DFT results

Task: estimate the r²SCAN result for AuCoSe2 [P63/mmc].
Answer: lowest optical phonon at the zone centre (negative if imaginary) 26.02 cm⁻¹

Q: What does PET-OMat-S (machine-learned potential) give for La2AgAuIn2Ga4 [C2] (ε_biax = +1.6% in the (001) plane, all other strains zero)?
A: The energy relative to the unstrained cell is 5.696 meV/atom and the mean in-plane stress, positive in tension is 2.410 GPa.

Task: estimate the TM result for MgTi2O4 [Fd-3m] (biaxially strained by +1% in the (110) plane).
Answer: volume 11.0 Å³ per atom

Task: estimate the HSE06 result for V2SiSb3 [P-4m2] (remark: doubtful: it includes the strain energy of another functional's geometry).
Answer: formation energy -0.06 eV per atom

Q: What does PBEsol give for FrAgF5 [C2/m] (biaxially strained by +2% in the (010) plane)?
A: The density of states within about 0.2 eV of the Fermi level is 0.073 states/eV per atom, the energy relative to the unstrained cell is 1.506 meV/atom and the mean in-plane stress, positive in tension is 0.612 GPa.

Task: estimate the SevenNet-0 (machine-learned potential) result for VIrPd [P63/mmc].
Answer: formation energy -0.20 eV per atom

Q: What does PBEsol give for Rh6ZnGaSn4 [P6/mmm] (remark: without LO-TO splitting)?
A: The highest zone-center phonon is 301 cm⁻¹.

Q: What does PBEsol give for LaOsSi3 [I4mm] (biaxially strained by -3% in the (001) plane)?
A: The lowest optical phonon at the zone centre (negative if imaginary) is 128.6 cm⁻¹.

Q: What does PBEsol give for SrAl [R-3m] (remark: doubtful)?
A: The Drude plasma energy (along c) is 1.907 eV.

Q: What does r²SCAN give for Ca3FeCu2O6 [C2/m]?
A: The formation energy is -2.12 eV per atom.

Q: What does PET-OMat-S (machine-learned potential) give for MgCdSnSeS2 [Cm]?
A: The bulk modulus is 55 GPa.

Task: estimate the MACE-MPA-0 (machine-learned potential) result for Sr6PbO8 [Fm-3m].
Answer: lowest optical phonon at the zone centre (negative if imaginary) 68.73 cm⁻¹

Q: What does r²SCAN give for wurtzite BeS [P63mc] (pressure: 1.5 GPa)?
A: The lattice constant a is 3.419 Å, the lattice constant c is 5.639 Å, the density is 2.389 g/cm³, the mean distance to the nearest neighbour is 2.098 Å, the shortest distance from S to its first shell of neighbours is 2.098 Å and the longest distance from S to its first shell of neighbours is 2.108 Å.
In experiments on BeS (ZnS type, F-43m) at ambient pressure, the density is 2.36 g/cm³.

Task: estimate the r²SCAN result for InAlTe3 [P21/m].
Answer: theoretical band gap 0.85 eV

Task: estimate the HSE12s result for SrBi2ZrO6 [R3] (pressure: 2 GPa).
Answer: theoretical band gap 4.29 eV

Task: estimate the PET-MAD-S 1.6 (machine-learned potential) result for SrMgPd6 [P4/mmm].
Answer: volume 16.9 Å³ per atom

Q: What does PBEsol+D3(BJ) give for Zn2C [P63/mmc] (using the Al2C cell parameters)?
A: The density of states within about 0.2 eV of the Fermi level is 0.464 states/eV per atom.

Q: What does r²SCAN give for CdPb4S2Se3 [Imm2] (on the lattice of CdHg4S2Se3)?
A: The mean distance to the nearest neighbour is 2.596 Å and the mean distance from the Pb site to its 4 nearest neighbours is 2.672 Å.

Task: estimate the PBEsol result for ordered TaAs1.25P0.75 [P1].
Answer: formation energy -0.60 eV per atom

Q: What does PBEsol give for W4SiC2P [P-6m2]?
A: The elastic constant C33 is 405.5 GPa, the elastic constant C44 is 102.5 GPa, the Poisson's ratio (Hill average) is 0.345, the longitudinal speed of sound in a polycrystal is 5.243 km/s, the transverse speed of sound in a polycrystal is 2.549 km/s and the elastic Debye temperature is 366.6 K.

Q: What does LDA give for AgCd2GaSe4 [I-42m] (remark: doubtful: the gap is so narrow that the bands may be inverted)?
A: The electron effective mass is 0.03 electron masses.

Task: estimate the LDA result for Ag2CdGeSe3Te [Cm] (+0.8% biaxial strain in the (010) plane).
Answer: energy relative to the unstrained cell 0.821 meV/atom and mean in-plane stress, positive in tension 0.654 GPa

Q: What does PBEsol+DMFT give for pyrite-type CoTe2?
A: The theoretical band gap is 0.00 eV.
In experiments on CoTe2 (Pnnm), the band gap is 0 eV (a metal, no gap).

Q: What does r²SCAN give for Cs2Rb4OTe2 [C2/m]?
A: The highest zone-centre vibration of the computed cell is 252.9 cm⁻¹ and the energy of mixing from Cs6OTe2 and Rb6OTe2 in the P-3m1 structure is 5.575 meV/atom.

Task: estimate the r²SCAN result for Pb6CdS7 [I4/mmm].
Answer: lowest optical phonon at the zone centre (negative if imaginary) -64.84 cm⁻¹

Task: estimate the PBEsol result for MgCdSSe [R3m] (biaxially strained by -1.5% in the (0001) plane).
Answer: lowest optical phonon at the zone centre (negative if imaginary) 51.88 cm⁻¹, mean lattice thermal conductivity at 300 K 7.653 W/(m K), lattice thermal conductivity across the c axis at 300 K 8.216 W/(m K), lattice thermal conductivity along the c axis at 300 K 6.527 W/(m K) and mean lattice thermal conductivity at 300 K with a single isotope of each element 7.851 W/(m K)

Task: estimate the mBEEF result for RuNi3Si2 [P4mm].
Answer: formation energy -0.47 eV per atom

Task: estimate the HSE06 result for TlNbO4 [P2/c].
Answer: theoretical smallest direct gap 3.789 eV

Task: estimate the PBEsol result for Zr6AlC [R-3] (remark: without LO-TO splitting).
Answer: highest zone-center phonon 573 cm⁻¹

Q: What does SCAN+rVV10 give for CsHF [C2/m] (remark: doubtful)?
A: The electron effective mass is 0.76 electron masses.

Q: What does MN12-SX give for Na2PtSe2 [Cmc21] (under uniaxial strain of +1.2% in the [010] direction)?
A: The theoretical smallest direct gap is 2.550 eV.

Task: estimate the vdW-DF3-opt2 result for Sc2O2Se [P-3m1].
Answer: elastic Debye temperature 542.6 K